First-principles data

Be3ZnS3Se (P3m1)
functional: r²SCAN
remark: without LO-TO splitting
top zone-centre optical mode: 629 cm⁻¹

HfZr3H8 (I4/mmm)
functional: PET-OMAD-S (machine-learned potential)
c44: 26.91 GPa
highest phonon frequency at q = 0 for the cell used in the calculation: 1335 cm⁻¹
ΔE_mix vs. I4/mmm ZrH2 and I4/mmm HfH2: -0.198 meV atom⁻¹
VRH Poisson's ratio: 0.416
longitudinal wave velocity of the polycrystalline aggregate: 4.845 km s⁻¹
transverse wave speed c_T in a polycrystalline solid: 1.839 km s⁻¹

Cs2KRbAgAuP2 (P1)
functional: GGA-PBEsol
average volume per atom: 31.0 A^3/atom

CrIr3 (Pm-3m)
functional: GGA-PBEsol
average volume per atom: 13.5 A^3/atom

NbMo (Imma)
functional: rev-vdW-DF2
calculated band gap: 0.00 eV

BeCN2 (I-4m2)
functional: GGA-PBEsol
average volume per atom: 9.4 A^3/atom

fcc Pd, -1.6% biaxial strain in the (110) plane
functional: mBEEF
average volume per atom: 14.6 A^3/atom
observed: unstrained Pd (Fm-3m): volume = 14.71 Å³/atom (diffraction)

CaMgLa2 (Pmm2)
functional: GGA-PBEsol
mean density of states in a window of roughly ±0.2 eV centred on E_F: 1.219 states/eV per atom
mean Fermi velocity ⟨v_F⟩: 2.916 10⁵ m/s
polycrystalline shear modulus in the Voigt-Reuss-Hill approximation: 12.77 GPa
modulus of elasticity (Hill average): 32.84 GPa
Drude ħω_p (rms average over x, y and z): 3.633 eV
mean ρ_0 × λ over crystal directions: 14.90 10⁻¹⁶ Ω m²

beta-InCl (Cmcm)
functional: TASK
calculated band gap: 2.88 eV

HgAg2I4 (I-42m)
functional: HSE
heat of formation: -0.49 eV/atom

HfPt2S6 (C2/m)
functional: DFT-LDA
orientationally averaged effective hole mass (harmonic average): 1.388 m_e

MoN (P63/mmc), +1% uniaxial strain along [0001]
functional: MACE-MPA-0 (machine-learned potential)
remark: without LO-TO splitting
top zone-centre optical mode: 611 cm⁻¹

LaFe2C2 (I4/mmm), +3% biaxial strain in the (001) plane
functional: GGA-PBEsol
average volume per atom: 12.3 A^3/atom

NaBiSTe (R3m)
functional: DD-RSH-CAM
calculated band gap: 2.03 eV

FeCuC5N6O (I4mm), +2.4% biaxial strain in the (001) plane
functional: r²SCAN
largest atomic spin magnetic moment: 0.747 μB
strain energy per atom: 11.29 meV atom⁻¹
mean in-plane normal stress in the tension-positive convention: 3.603 GPa

AgAlGeSe3S (P1)
functional: WC
ΔE_mix vs. I-4 AgAlGeSe4 and I-4 AgAlGeS4: 1.881 meV atom⁻¹

D03 Mg3La
functional: rSCAN
mean density of states in a window of roughly ±0.2 eV centred on E_F: 0.457 states/eV per atom
mean Fermi velocity ⟨v_F⟩: 6.099 10⁵ m/s

CaLa2TiO6 (C2/m)
functional: MACE-MPA-0+D3(BJ) (machine-learned potential)
lowest optical-branch frequency at the BZ center (negative for an imaginary mode): 30.43 cm⁻¹

Na2CdGeSe4 (I-42m)
functional: MACE-MPA-0 (machine-learned potential)
average volume per atom: 25.3 A^3/atom

NbRu2 (I4/mmm)
functional: HSE
calculated band gap: 0.00 eV

MgTe (F-43m), -3.6% uniaxial strain along [001], other dimensions held
functional: DSH
calculated minimum vertical band gap: 3.817 eV
observed: unstrained MgTe (F-43m): band gap = 3.67 eV (2 K)

BaMg2Au (R3m)
functional: DFT-LDA
mean density of states in a window of roughly ±0.2 eV centred on E_F: 0.629 states/eV per atom
mean Fermi velocity ⟨v_F⟩: 5.058 10⁵ m/s

Ba2CoAgC (P4/mmm), at 6 GPa
functional: vdW-DF2
remark: without LO-TO splitting
top zone-centre optical mode: 657 cm⁻¹

Pd2PtSn (P4/mmm), -3% biaxial strain in the (001) plane
functional: MACE-MPA-0 (machine-learned potential)
remark: without LO-TO splitting
top zone-centre optical mode: 204 cm⁻¹